Zr3SSe5 [P3m1], +2% biaxial strain in the (0001) plane
functional: r2SCAN+D3(BJ)
lowest optical phonon frequency at Γ (imaginary shown as negative): 20.74 cm^-1

Tl3GaP4 [Pm]
functional: SevenNet-0 (machine-learned potential)
arithmetic mean of the Voigt and Reuss shear moduli: 21.33 GPa
modulus of elasticity (Hill average): 56.74 GPa
VRH Poisson's ratio: 0.330
speed of sound (longitudinal, polycrystalline): 3.683 km s⁻¹
transverse acoustic velocity v_T in polycrystalline form: 1.855 km s⁻¹
θ_D from elastic constants: 206.4 K

Cs2K2OAt2 [I4/mmm]
functional: SG4
computed energy band gap: 1.21 eV

TiMo2SiC4 [P3m1]
functional: DFT (r2SCAN)
DOS within ~0.2 eV of E_F: 0.226 states/eV per atom

Ba3Au2Zn2As4 [P-3m1], +3% [1-100] uniaxial strain
functional: SevenNet-l3i5 (machine-learned potential)
cell volume per atom: 27.3 Å³/atom

GeSi3C3Sn [Cm]
functional: DFT-PBEsol
lowest optical phonon frequency at Γ (imaginary shown as negative): 150.5 cm^-1

Sr2AgZn [Amm2]
functional: rVV10
DOS within ~0.2 eV of E_F: 0.644 states/eV per atom
Fermi-surface average of v_F: 4.388 10⁵ m/s

Cd3PCl3 [Pm]
functional: WC
cell volume per atom: 27.9 Å³/atom
measured: Cd3PCl3 (P-3m1): volume 25.71 Å³/atom (diffraction)

CaAgSb [P63mc]
functional: mBEEF
remark: doubtful: the gap is so narrow that the bands may be inverted
harmonic average of the effective mass of holes over crystal directions: 0.090 m0
measured: CaAgSb (Pnma): hole mass 0.5 m_e (polycrystal, 323 K, Seebeck and Hall data)

Ba2LaAgF8 [I4/mmm]
functional: RS-DDH
computed energy band gap: 7.86 eV

Ra2LaAsO6 [Fm-3m]
functional: DFT (r2SCAN)
remark: without LO-TO splitting
highest optical phonon frequency at Γ: 702 cm^-1

SrSn2Se3 [Immm]
functional: DFT (r2SCAN)
remark: doubtful
average high-frequency dielectric constant: 15.02
n_∞ (orientational average): 3.875